DFT results

## Li₂FeO₃ (space group Cc, #9)
r2SCAN+U results
formation enthalpy: -1.85 eV/atom

## Y₂SnBr₂ (space group P-3m1, #164), spin-paired calculation
r²SCAN results
average volume per atom: 32.4 Å^3/atom

## antimony arsenide (space group R3m, #160)
r²SCAN results
average volume per atom: 26.7 Å^3/atom
measured: SbAs (R-3m): volume = 25.35 Å³/atom (diffraction)

## spinel zinc cobaltite
derived from a Pourbaix diagram (r2SCAN+U, with tabulated energies of ions and oxides) results
maximum aqueous decomposition free energy per cobalt atom between 0.6 and 1.5 V at pH 14: 0.00 eV

## Ni₅V₂O₈F₄ (space group P-1, #2)
r²SCAN results
formation enthalpy: -2.03 eV/atom

## Bi₂PtO₄ (space group C2/c, #15)
r2SCAN+rVV10 results
density: 10.17 g/cm3
decomposition energy (negative if stable): 71 meV/atom
crystal binding energy relative to isolated atoms: 4.29 eV/atom

## MnInAlSe₄ (space group I-4, #82)
r2SCAN+rVV10 results
density: 4.60 g/cm3
decomposition energy (negative if stable): 1 meV/atom
crystal binding energy relative to isolated atoms: 3.82 eV/atom

## Ba4Mn2Nb2O11 (space group I4/mmm)
r2SCAN+U results
average volume per atom: 14.7 Å^3/atom

## Cu(IO₃)₃ (space group R-3, #148)
r2SCAN+rVV10 results
density: 5.49 g/cm3
crystal binding energy relative to isolated atoms: 2.98 eV/atom

## CaZnIn (space group P6₃/mmc, #194)
r²SCAN results
density: 5.14 g/cm3
crystal binding energy relative to isolated atoms: 2.43 eV/atom
density of states at the Fermi level: 0.33 per eV per atom

## beta-digallium triselenide (space group Cc, #9)
HSE06 results
calculated band gap: 2.15 eV
measured: band gap = 1.98 eV (β, 300 K, indirect, optical absorption)

## Sc2Bi (space group P4/nmm)
r2SCAN+rVV10 results
remark: the magnetic order is undecided
net magnetization: 0.15 Bohr magnetons per atom

## BaMgCo₂O₆ (space group P-1, #2)
r²SCAN results
net magnetization: 0.00 Bohr magnetons per atom

## AgFe₂Cl₇ (space group C2/c, #15), transition: Néel
r2SCAN+U+rVV10 fit to orders, mean field results
Néel temperature in the mean-field approximation from a fit to the energies of magnetic configurations: 360 K

## LiMnCuGe (space group F-43m, #216)
r²SCAN results
average volume per atom: 13.4 Å^3/atom

## Cu₂SiP₂ (space group I-42d, #122)
r²SCAN results
average volume per atom: 15.7 Å^3/atom

## LuHfF₇ (space group Imm2, #44)
HSE06 results
calculated Eg (direct): 9.00 eV

## V₂F₇ (space group Pna2₁, #33)
r2SCAN+U+rVV10 results
remark: the magnetic order is undecided
net magnetization: 0.00 Bohr magnetons per atom

## iridium sesquisulfide (space group Pbcn, #60)
r2SCAN+rVV10 results
density: 10.19 g/cm3
decomposition energy (negative if stable): -25 meV/atom
crystal binding energy relative to isolated atoms: 5.40 eV/atom
measured: density = 10.2 g/cm³, cohesive energy = 5.06 eV per atom

## LiNbN₂ (space group Pnma, #62)
r²SCAN results
average volume per atom: 11.8 Å^3/atom

## kaolinite Al₂Si₂O₅(OH)₄
r2SCAN+rVV10 results
average volume per atom: 9.5 Å^3/atom
measured: volume = 9.67 Å³/atom (2 K, diffraction)

## PaVB₄ (space group Cmmm, #65)
r²SCAN results
net magnetization: 0.00 Bohr magnetons per atom

## Ba₅Ni₅F₂₉ (space group P1, #1)
PBE0 results
electronic band gap at the PBE0 level: 4.27 eV

## HfZrTi₄ (space group P3m1, #156)
r²SCAN results
average volume per atom: 19.1 Å^3/atom

## tetragonal thallium indium telluride
r²SCAN results
net magnetization: 0.00 Bohr magnetons per atom

## Lu₂AlSi₂ (space group Immm, #71)
PBE results
density: 7.52 g/cm3
decomposition energy (negative if stable): -17 meV/atom
crystal binding energy relative to isolated atoms: 4.86 eV/atom
density of states at the Fermi level: 0.48 per eV per atom

## ilmenite-type NiMnO₃
a Pourbaix diagram (r2SCAN+U, with tabulated energies of ions and oxides) results
peak proportion of atoms other than oxygen and hydrogen passing into solution or the gas phase in the 0.6 to 1.5 V window at pH 14: 50 %
Pilling–Bedworth ratio for the O-containing solids formed at the material's least stable point from 0.6 to 1.5 V at pH 14: 0.7
worst-case Pourbaix instability (pH = 14, E = 0.6 to 1.5 V): 0.14 eV/atom

## LiPd2Cd (space group Fm-3m)
r²SCAN results
bulk elastic modulus: 106 GPa

## Li₂Mg₃Pb₂ (space group Ibam, #72)
r²SCAN results
net magnetization: 0.00 Bohr magnetons per atom

## CsAgF₅ (space group P4/nmm, #129)
r2SCAN+rVV10 results
calculated band gap: 0.19 eV

## KNaSi₈ (space group P2/m, #10), compare: elements
RPBE results
RPBE equilibrium volume: 25.30 Å^3/atom
ΔEf (RPBE): 0.040 eV/atom

## KAg3Cu2S3 (space group P63/mcm)
r2SCAN+rVV10 results
formation enthalpy: -0.40 eV/atom